Calculated properties

Formula; Space group; Case; Method; Remark; Calculated minimum direct energy gap [eV]; expt.
CdI2-type hafnium diselenide; -; 2D slab, 1-layer; LDA (VWN); -; 1.328; bulk HfSe2 (1T, P-3m1): smallest direct gap = 2.02 eV (reflectivity)
wurtzite zinc telluride; P63mc; -; GLLB-SC; -; 1.839; ZnTe (P63mc): band gap = 2.3 eV (nanostructure, micro-photoluminescence of single nanowires at room temperature)
galena (PbS); Fm-3m; (110) surface, 12.5 Å film; HSEsol; -; 1.532; bulk PbS (rocksalt, Fm-3m): smallest direct gap = 0.41 eV (300 K)
zabuyelite (Li2CO3); C2/c; -; RPBE; -; 5.338; optical gap = 7.5 eV (roughly, between 7.1 and 7.6 eV by the onset's assumed shape, at 295 K, by reflection electron energy loss spectroscopy)
NbS2Br2; P-1; 2D slab, 2 ML; HSE06@PBE; -; 2.478; -
CdZnCl4; C2/m; -; HSE06@PBE; -; 5.171; -
WSeTe; Imm2; -; r²SCAN+rVV10; -; 1.119; -
Li2ZnSi3; P3m1; (11-20) surface, 4.1 Å film; optB86b-vdW; doubtful: the gap is so narrow that the bands may be crossed or inverted; 0.212; -
titanium disulfide (TiS2); P63/mmc; 2D slab, 3 ML; r2SCAN meta-GGA; -; 1.049; -
SiGe2N4; P21/m; (010) surface, slab thickness = 4.5 Å; PBE0@PBE; -; 2.494; -
carbon (C); R-3; (10-11) surface, 13.4 Å thick hydrogen-passivated film; DFT (PBEsol); -; 4.105; bulk C (diamond): smallest direct gap = 7.3 eV (E0' transition)
ordered Cd0.5Zn0.5Te; R3m; -; PBEsol+D3(BJ); -; 0.903; -
InGaPSb; R3m; -; HSE06+D3(BJ); -; 0.776; -
ordered Hf0.5Ti0.5O2; I-4m2; (100) surface, slab thickness = 5.8 Å; HSE03; doubtful: the cells may differ in a second way, such as a distortion that only some of them made, so their differences needn't come from the stated change; 4.051; -
ordered Si0.5Ge0.5; Imm2; (110) surface, 10.3 Å thick hydrogen-passivated film; r2SCAN meta-GGA; -; 1.702; -
wurtzite GaP; P63mc; (11-20) surface, 3.8 Å film; HSE06@PBE; -; 2.756; GaP (P63mc): band gap = 2.19 eV (nanostructure, film, 10 K, photoluminescence excitation)